| Crystal | Symmetry | Case | Theory | Remark | Result | measured |
|---|---|---|---|---|---|---|
| cubic NaAg<sub>3</sub>I<sub>4</sub> | #215 | - | DFT-PBEsol | - | lattice parameter a 6.601 Å; ρ 4.931 g/cm³; average nearest-neighbor distance ⟨d<sub>NN</sub>⟩ 2.836 Å; average distance from Na to its 4 nearest neighbors 3.011 Å | - |
| orthorhombic LiH<sub>2</sub>OBr | #63 | - | HSE06@PBE | - | theoretical max. energy gap near E<sub>F</sub> 5.807 eV; theoretical gap between the highest occupied and lowest unoccupied levels 5.807 eV | - |
| beta-Ge<sub>3</sub>N<sub>4</sub> | - | (0001)-oriented surface, 7.7 Å thin film | revPBE | - | CBM depth below vacuum 4.9 eV | - |
| Sb | - | (0001) slab, thickness ≈ 7 Å, As substituted for the outermost Sb | LDA+SOC | doubtful | WF 5.2 eV | - |
| trigonal MgCdZn<sub>2</sub>O<sub>4</sub> | #156 | (11-20)-oriented surface, 8.3 Å thin film | PBE+D3 | - | CBM depth below vacuum 4.1 eV | - |
| tetragonal Ca<sub>2</sub>CuO<sub>2</sub>Br<sub>2</sub> | #139 | freestanding sheet, 1-layer-thick film | RPBE | - | density of electronic states g(E) within roughly 0.2 eV on either side of the Fermi level 0.120 states/eV per atom | - |
| cubic TiNbRu<sub>2</sub> | #225 | (110)-oriented surface, 8.7 Å thin film | DFT (r2SCAN) | - | surface energy per unit area 2.3 J m-2 | - |
| tetragonal SnGeSe<sub>4</sub> | #82 | +0.8% biaxial strain in the (001) plane | DFT-PBEsol | - | lattice parameter a 5.872 Å; unit-cell parameter c 9.995 Å | - |
| MgAl2Si2 | - | (11-20) film, about 8 Å thick (on the ordered crystal's own axes), with Sn for the outermost Al | DFT-PBE | - | WF 4.1 eV | - |
| chalcopyrite CuInTe<sub>2</sub> | - | (110)-oriented surface, 6.7 Å thin film | DFT-PBEsol | - | theoretical band gap 0.5 eV | bulk CuInTe2 (I-42d): band gap 0.95 eV |
| tetragonal ThBiSe | #129 | - | MACE-MPA-0 (machine-learned potential) | - | E<sub>f</sub> -1.1 eV atom⁻¹ | - |
| Sc2YInAl2N6 | P1 | - | DFT (r2SCAN) | - | electron effective mass m* 0.51 m₀ | - |
| θ-TaN | #187 | (11-20)-oriented surface, 8.8 Å thin film | DFT-PBE | doubtful: it includes the strain energy of another functional's geometry | surface energy per unit area 3.1 J m-2 | - |
| trigonal TaNbC<sub>2</sub> | #156 | neutral Ta<sub>Nb</sub> center, 36-site supercell, all Δμ = 0 relative to the elemental phases | DFT-PBEsol | - | ΔE<sub>f</sub> -0.1 eV | - |
| orthorhombic WSeTe | #44 | - | rev-vdW-DF2 | - | lattice parameter a 3.425 Å; cell length b 27.74 Å; unit-cell parameter c 5.915 Å; ρ 9.230 g/cm³; average nearest-neighbor distance ⟨d<sub>NN</sub>⟩ 2.609 Å; mean spacing of neighbouring layers 6.934 Å | - |
| rhombohedral Pt<sub>2</sub>Cu<sub>3</sub> | #166 | - | PET-MAD-S 1.6 (machine-learned potential) | - | lowest Γ-point phonon frequency excluding acoustic modes (imaginary reported as negative) 48.82 cm^-1 | - |